## tantalum diarsenide (I4/mmm)
PBEsol results
remark: without LO-TO splitting
highest zone-center phonon: 220 cm-1
measured: TaAs2 (C2/m): highest zone-centre phonon = 286 cm⁻¹ (by Raman scattering, on a single crystal)

## hcp yttrium (P6_3/mmc)
PBE results
lowest optical phonon at the zone centre (negative if imaginary): 87.48 cm⁻¹

## wurtzite boron monophosphide
GW (G0W0@PBE) results
calculated smallest direct gap: 3.591 eV
measured: BP (F-43m): smallest direct gap = 4.25 eV (film, photo- and electroreflectance)

## Ti2CN (R-3m)
MACE-MPA-0 (machine-learned potential) results
volume: 9.8 Å³/atom

## PtRuHfSi2 (I-4m2)
PET-OMat-S (machine-learned potential) results
formation energy: -0.78 eV/atom

## β-cristobalite silicon(IV) oxide (I-42d), +3% biaxial strain in the (001) plane
non-SCC DFTB (tight binding) results
energy relative to the unstrained cell: 3.186 meV/atom
mean in-plane stress, positive in tension: 1.210 GPa

## Al2PSb (R3m)
PBEsol results
transverse speed of sound in a polycrystal: 3.180 km/s
elastic Debye temperature: 362.2 K

## O3-ScNaO2 (R-3m), at 8 GPa
HSEsol results
calculated band gap: 5.80 eV